Computed values

Within DFT-HSE06, Sr2Al4PoTe7 (space group C2, monoclinic) is found to have a theoretical bandgap of 2.05 eV. KCuZrTeSe2 (space group Cmcm) was studied in DFT-r2SCAN, where its total magnetic moment per atom equals 0.00 μ_B/atom. Fe3NiAl4 (112) (space group P4/mmm, tetragonal) was studied in DFT-r2SCAN, where its surface energy σ equals 1.93 J/m^2. CaPbN (space group P4/nmm, tetragonal) was studied in r2SCAN+rVV10, where its crystallographic density D_x equals 6.90 g/cm^3, its atomization energy per atom equals 3.98 eV/atom and its Fermi-level density of states equals 0.289 per eV per atom. Within DFT-r2SCAN, Be6BN4 (space group P3m1, trigonal) is found to have a mean atomic volume of 6.8 A^3/atom. Within DD-r2SCANH with spin-orbit coupling, La3GaOS5 (space group Pnma, orthorhombic) is found to have a difference between the lowest direct and fundamental band gaps (E_dir − E_g) in DD-r2SCANH of 0.00 eV. UPtSn (space group F-43m) was studied in r2SCAN+rVV10, where its mean atomic volume equals 24.4 A^3/atom. When it is measured, the volume is 24.14 Å³/atom (diffraction). The H(i) defect in HgCdBe2Te4 (space group I-4, tetragonal) was studied in r2SCAN+rVV10, against HSE06's band edges, where its position of the defect's donor level below E_CBM equals 1.04 eV, its acceptor energy level E_A measured from the top of the valence band equals 0.98 eV, its deepest defect level measured from the nearest band edge equals 0.98 eV and its formation energy of H_i⁺ at the VBM equals 1.07 eV.